Computed values

Lu<sub>3</sub>Mn<sub>2</sub>Si<sub>3</sub> (space group Cmcm, #63) was studied in GGA-PBE, where its magnetization M equals 0.00 μB per atom.
Within PBE+U, Eu<sub>3</sub>TlAs<sub>3</sub> (space group Pnma, #62) is found to have a magnetization M of 3.00 μB per atom.
Ni2Cu2N (space group P4/mmm) was studied in r²SCAN, where its magnetization M equals 0.14 μB per atom.
L10 NiPt was studied in r²SCAN (remark: doubtful), where its magnetization M equals 0.62 μB per atom. As measured, Ni0.5Pt0.5 (alloy, Fm-3m) has a saturation moment per atom of 0.22 μB (average moment per atom).
Within DFT-LDA, PbFe<sub>2</sub>SnO<sub>6</sub> (space group P4/mmm, #123) is found to have a magnetization M of 0.67 μB per atom.
FeAs (space group P6<sub>3</sub>/mmc, #194) (started as P63/mmc) was studied in GGA-PBEsol, where its magnetization M equals 0.43 μB per atom.
CsCl-type HfCo was studied in r²SCAN, where its magnetization M equals 0.49 μB per atom.
Within GGA-PBE, BaCoSO (space group Cmcm, #63) is found to have a magnetization M of 0.75 μB per atom.
Within LDA+U, W<sub>2</sub>TiVO<sub>8</sub> (space group Immm, #71) (+2.4% biaxial strain in the (001) plane, other dimensions held) (remark: not the ground state) is found to have a magnetization M of 0.21 μB per atom.
Co2SiO4 (space group Fd-3m) (+1.5% biaxial strain in the (001) plane) was studied in DFT-LDA, where its magnetization M equals 0.86 μB per atom.
Within PBE+U, LiGdGeO4 (space group Pnma) is found to have a magnetization M of 1.00 μB per atom.
Within r2SCAN+rVV10, FeCl<sub>2</sub> (space group R-3m, #166) is found to have a magnetization M of 1.33 μB per atom. As measured, it has a saturation moment per atom of 1.467 μB (single crystal, in a saturating field, 4.2 K, saturation magnetisation above the metamagnetic transition).